Task: estimate the MACE-MPA-0 (machine-learned potential) result for Pd2InSb [Pmma].
Answer: compression modulus 83 GPa

Task: estimate the PBE result for Fe4 Si6 Y5 [Immm, #71].
Answer: calculated E_CBM − E_VBM over the mesh k-points only (may exceed the true Eg, taken as 0 if below 0.1 eV) 0.00 eV

Q: What does SCAN give for Ca3Zr3Sn2C2 [P-4m2]?
A: The density of states within about 0.2 eV of the Fermi energy is 0.485 states/eV per atom.

Q: What does MACE-MPA-0 (machine-learned potential) give for Ge1 Hf1 O4 [P-4m2, #115] (remark: without LO-TO splitting)?
A: The highest phonon wavenumber at q = 0 (without LO–TO splitting) is 708 cm-1.

Q: What does PBE give for C2 Hf1 Nb1 [R-3m, #166]?
A: The a-axis length is 3.222 Å, the length of lattice vector c is 15.84 Å, the density ρ is 10.33 g/cm^3 and the average nearest-neighbor distance is 2.268 Å.

Q: What does PBE give for Ga2PBi [R3m] (-1% uniaxial strain along [0001])?
A: The a-axis length is 4.220 Å, the length of lattice vector c is 20.78 Å, the density ρ is 5.898 g/cm^3, the average nearest-neighbor distance is 2.486 Å, the shortest Ga nearest-neighbour distance is 2.369 Å and the longest Ga–neighbour distance in the first coordination sphere is 2.778 Å.

Task: estimate the PBEsol result for Ge1 Si3 [P-4m2, #115] (biaxially strained by -1% in the (100) plane).
Answer: lowest zone-center optical phonon frequency (negative if imaginary) 109.9 cm-1

Task: estimate the PBEsol result for an atomically thin sheet of S1 Se1 Zr1 (ε_biax = +2% in plane).
Answer: lowest zone-center optical phonon frequency (negative if imaginary) 114.3 cm-1

Task: estimate the PBEsol result for Fe6 Ge2 Si3 Sn1 [P3m1, #156].
Answer: a-axis length 4.985 Å, length of lattice vector c 7.554 Å, density ρ 6.979 g/cm^3, average nearest-neighbor distance 2.380 Å, shortest Fe nearest-neighbour distance 2.344 Å and longest Fe–neighbour distance in the first coordination sphere 2.511 Å

Q: What does PBEsol give for InGa2N3 [Cm] (-1% biaxial strain in the (001) plane)?
A: The longest In–neighbour distance in the first coordination sphere is 2.139 Å and the out-of-plane strain ε⊥ for the (001) orientation is 0.858 %.

In the lab, La1 Lu1 O3 (perovskite, Pnma) shows an optical gap of 5.6 eV.
Task: estimate the HSE06 result for La1 Lu1 O3 [P3m1, #156].
Answer: calculated Eg 5.69 eV

Task: estimate the MACE-MPA-0 (machine-learned potential) result for Ag2 Au3 Sn1 [C2/m, #12] (ε_biax = +2.4% in the (001) plane, all other strains zero).
Answer: E_strained − E_unstrained 12.46 meV/atom and avg. in-plane stress (+ = tension) 4.018 GPa

Q: What does PET-OMat-S (machine-learned potential) give for C3 Nb2 Ta2 [I4/mmm, #139]?
A: The lowest zone-center optical phonon frequency (negative if imaginary) is 139.7 cm-1.

Q: What does r²SCAN give for Mo1 O6 Sn1 Sr1 [P312, #149] (remark: doubtful)?
A: The harmonic average of the effective mass of holes over crystal directions is 6.475 m_0.

Q: What does PBEsol give for EuCdZnP2 [P3m1] (+1.5% biaxial strain in the (11-20) plane)?
A: The out-of-plane strain ε⊥ for the (11-20) orientation is -0.982 %.

Q: What does PBEsol0 give for Br2 Cr1 [C2/m, #12] (at 3 GPa) (remark: not the ground state)?
A: The largest atomic spin magnetic moment is 3.792 Bohr magnetons.

As measured, unstrained BiI (C2/m) has a band gap of 0.09 eV (ARPES).
Task: estimate the r2SCAN+D3(BJ) result for beta-BiI (biaxially strained by +1% in the (100) plane).
Answer: calculated lowest direct bandgap 0.840 eV

Q: What does HSE06@PBE give for O4 Si1 Sn1 [Pmn21, #31] (biaxially strained by +0.5% in the (001) plane)?
A: The calculated lowest direct bandgap is 3.471 eV.

Q: What does PBEsol give for Ge2 Hf1 O8 Ti1 [C2/m, #12]?
A: The cell volume per atom is 10.5 Å^3/atom.

Q: What does r2SCAN+rVV10 give for Ge2 S1 Se1 [R-3m, #166]?
A: The compression modulus is 68 GPa.

Task: estimate the PBE result for Al1 V1 [P-6m2, #187] (ε_biax = +1.5% in the (0001) plane, all other strains zero).
Answer: density of states within about 0.2 eV of the Fermi energy 0.717 states/eV per atom, E_strained − E_unstrained 6.955 meV/atom and avg. in-plane stress (+ = tension) 4.902 GPa

Q: What does MACE-MPA-0 (machine-learned potential) give for Bi2 O4 Rb1 Tl1 [C2, #5] (under uniaxial strain of -1% in the [100] direction)?
A: The cell volume per atom is 25.3 Å^3/atom.

Q: What does PBE give for In2GaAlO6 [R3] (-0.8% biaxial strain in the (0001) plane) (remark: doubtful)?
A: The harmonic average of the effective mass of holes over crystal directions is 2.005 m_0.

Experimentally, Ti3O5 (beta, monoclinic, C2/m) has a = 9.753, b = 3.8, c = 9.444 Å (X-ray powder diffraction, on the paper's own axes). Experimentally, unstrained Ti3O5 (C2/m) has a density of 4.24 g/cm³ (298 K).
Task: estimate the r²SCAN result for Ti3O5 [C2/m] (-1% biaxial strain in the (100) plane).
Answer: a-axis length 9.859 Å, cell parameter along the b axis 3.792 Å, length of lattice vector c 9.232 Å, density ρ 4.303 g/cm^3, average nearest-neighbor distance 1.930 Å and shortest O nearest-neighbour distance 1.866 Å